Simulation summary

- B2 NiTi in No. 221, at 16 GPa: EAM (force field) atomic volume 13 Å³ per atom [experiment: NiTi (P21/m) at ambient pressure: volume = 13.64 Å³/atom (diffraction)]
- ZrPdAuIn in No. 216, +2% biaxial strain in the (111) plane, other dimensions held: vdW-DF-C09 near-Fermi-level density of states (DOS, window half-width ≈ 0.2 eV) 0.461 states/eV per atom, ⟨v_F⟩ 5.650 10⁵ m/s